First-principles data

MgNi8 in I4/mmm by MACE-MPA-0 (machine-learned potential) => lowest q = 0 optical phonon frequency ν_opt (minus sign if imaginary) 139.1 cm^-1
Hf₈Co₄As₃P in Cm, #8 by PET-OMat-S (machine-learned potential) => V/N 17 Å³/atom
C₃H₃N₇O₃ in P1̄, #2, under biaxial strain of -1.6% in the (100) plane by HSE06+D3 => maximum distance from H to its first-shell neighbors 1.090 Å, (100) out-of-plane strain 0.855 %
TiPd₇ in Fm3̄m, #225, under an applied pressure of 3 GPa by optPBE-vdW => νH 0.345, polycrystalline longitudinal elastic wave velocity vl 4.968 km/s, polycrystalline transverse sound velocity 2.418 km/s, Debye temperature (elastic) 327.0 K
CdHgZn2Te4 in Pm by r2SCANh => calculated direct band gap 1.334 eV
SnPtS₂Te₂ in Imm2, #44 by mBEEF => density of states within about 0.4 eV of the Fermi energy 0.162 states/eV per atom
MgZn2F6 in P-31m by HSE06 hybrid DFT => calculated direct band gap 7.327 eV
Sr2FeWO6 in Fm-3m, no spin by WC (remark: doubtful: it includes the strain energy of another functional's geometry) => ΔE relative to the FM-initialized calculation -119.1 meV per Fe atom
alpha-PbO by r2SCAN meta-GGA => calculated direct band gap 2.694 eV [experimental value: smallest direct gap = 2.84 eV (300 K, optical absorption)]
Y₃C₂ in R3̄m, #166, under biaxial strain of +1.6% in the (112̄0) plane by DFT (PBEsol) => V/N 21 Å³/atom
SrCuTeO₆ in P3̄1c, #163, +2.4% (0001) biaxial strain, out-of-plane dimension fixed by r2SCAN meta-GGA => density of states within about 0.4 eV of the Fermi energy 0.498 states/eV per atom, E_strain 12.77 meV/atom, direction-averaged in-plane stress σip (positive for tension) 6.371 GPa
Rb₂CuNiCl₆ in P3̄m1, #164 by mBEEF => density of states within about 0.2 eV of the Fermi energy 0.487 states/eV per atom, spin polarization near EF -100 %, largest on-site spin moment 1.596 Bohr magnetons
UZn₂Ge₂ in I4/mmm, #139 by HSE06 hybrid DFT => calculated Eg 0.0 eV
FeSi-type RuSi in P213, +0.8% uniaxial strain along [110] by N12-SX => calculated direct band gap 0.928 eV [experimental value: unstrained RuSi (P213): band gap = 0.26 eV (electrical transport)]
CaNiF₆ in R3̄, #148, under biaxial strain of +2.4% in the (112̄0) plane by r2SCAN meta-GGA => median optical transition energy 5.227 eV, E_strain 1.762 meV/atom, direction-averaged in-plane stress σip (positive for tension) 1.340 GPa
CsIF6 in R-3m by DFT (PBEsol) (remark: doubtful) => directional harmonic mean hole mass ⟨1/mh*⟩⁻¹ 5.238 m_0